First-principles data

Crystal; Space group; Case; Functional; Volume [Å³ per atom]; expt.
Li3BN2; P42/mnm; -; PBEsol; 9.2; volume 9.45 Å³/atom (diffraction)
PdNiP; P-62m; -; SevenNet-0 (machine-learned potential); 12.7; -
InB3N4; P-4m2, no. 115; -; GFN1-xTB (tight binding); 8.4; -
HfFeNiSi2; I-4m2, no. 119; -2.4% uniaxial strain parallel to [001]; HSE06; 13.1; -
Cd3Zn3S2Te4; P3m1, no. 156; -; Stillinger-Weber (force field); 27.8; -
Ba2Bi2S5; C2/m, no. 12; -; AM05; 30.3; -
MgLaCuGa; F-43m, no. 216; -; PBEsol; 20.7; -
CaZnGa2Al; I-4m2, no. 119; (001)-plane biaxial strain: +1.5%; PET-OMAD-S (machine-learned potential); 19.2; -
CsYSnCl6; P312; -2.25% biaxial strain in the (0001) plane; r2SCAN+SOC; 37.6; -
HfCo2Au; P4/mmm, no. 123; -; r2SCAN+rVV10; 14.0; -
MgPtNiZn; I-4m2; -; r2SCAN; 13.7; -
Ru3Zn2Ge; P2/m; -; r2SCAN; 13.4; -